First-principles data

| Compound | Space group | Case | Theory | Remark | Result | measured |
|---|---|---|---|---|---|---|
| Pd9AlSn2 | No. 123 | - | MACE-MPA-0 (machine-learned potential) | without LO-TO splitting | highest zone-center phonon 226 cm-1 | - |
| WCrMn | No. 74 | - | r2SCAN meta-GGA | - | calculated band gap 0.00 eV | - |
| UFe2Ge2 | No. 139 | - | r2SCAN meta-GGA | doubtful | magnetic moment 0.48 μB/atom | - |
| KAuS2O8 | No. 2 | - | HSE06 hybrid DFT | - | volume 15.0 Å³/atom | KAuS2O8 (C2/c): volume = 13.87 Å³/atom (diffraction) |
| YCuZnGa2 | No. 107 | - | OFR2 | - | density of states within about 0.2 eV of the Fermi level 0.375 states/eV per atom | - |
| In4Se3 | No. 58 | strained +5.4% in shear between [010] and [001] | HSE06 hybrid DFT | - | calculated smallest direct gap 0.742 eV; energy relative to the unstrained cell 5.573 meV/atom; shear stress 1.136 GPa | unstrained In4Se3 (Pnnm): band gap = 0.65 eV (approximate) |
| UNBr | No. 129 | - | DFT-LDA | - | magnetic moment 0.67 μB/atom | - |
| V3S2Te4 | No. 156 | alternating spin-up and spin-down (11-20) planes | v2-sregTM | - | magnetic moment 0.00 μB/atom | - |
| Cs3AlF6 | No. 87 | - | GGA-PBEsol | - | static dielectric constant 9.1 | - |
| Sc3CoIn3Ge2 | No. 189 | - | GGA-PBEsol | - | formation energy -0.54 eV/atom | - |
| HfZr2Co9 | R-3m | +2% biaxial strain in the (0001) plane | MACE-MPA-0 (machine-learned potential) | - | energy relative to the unstrained cell 9.621 meV/atom; mean in-plane stress, positive in tension 5.578 GPa | - |
| LiCd2GaSe4 | No. 82 | - | HSE06 hybrid DFT | - | electron effective mass 0.17 m_e | - |
| PbH3BrClF | No. 62 | - | HSE06+D3(BJ) | - | calculated smallest direct gap 4.114 eV; hole mass (harmonic mean over directions) 2.663 m_e | - |
| BaAl2GeO6 | R-3 | - | HSE06 hybrid DFT | - | volume 13.0 Å³/atom | - |
| PbFI | - | sheet, uniaxial strain ε_yy = +2%, y in-plane and ⊥ shortest lattice vector | HSE06 hybrid DFT | - | electron affinity 4.03 eV | - |
| Sr2RuRhO6 | No. 148 | - | optB88-vdW | - | calculated band gap 0.00 eV | - |
| ScSi2 | No. 63 | strained +1.5% in shear between [010] and [100] | DFT-LDA | - | density of states within about 0.2 eV of the Fermi level 0.368 states/eV per atom; energy relative to the unstrained cell 1.006 meV/atom; shear stress 1.338 GPa | - |
| CaSeF6 | C2/m | - | DD-RSH-CAM | - | calculated smallest direct gap 8.680 eV; median energy of the optical transitions 12.95 eV | - |
| Li3VO4 | No. 13 | -1% uniaxial strain parallel to [010] | HSE06 hybrid DFT | - | lattice constant a 5.015 Å; lattice constant b 5.754 Å; lattice constant c 4.894 Å; density 3.380 g/cm³; mean distance to the nearest neighbour 1.856 Å; shortest distance from V to its first shell of neighbours 1.717 Å | - |
| BaCu4P2 | No. 166 | (0001) in-plane biaxial strain of -3% | PET-OMat-S (machine-learned potential) | - | energy relative to the unstrained cell 18.77 meV/atom; mean in-plane stress, positive in tension -6.441 GPa | - |
| cubic perovskite CaNbO3 | - | - | SCAN+rVV10 | - | density of states within about 0.2 eV of the Fermi level 0.235 states/eV per atom | - |
| Y3Sc3C2 | C2/m | C2/m order with 61% unlike pairs | HSE06 hybrid DFT | - | calculated band gap 0.00 eV | - |
| NaHSe | No. 11 | - | HSE06 hybrid DFT | - | calculated smallest direct gap 3.505 eV | - |
| LuCuCoP2 | No. 119 | - | mBEEF | - | volume 13.4 Å³/atom | - |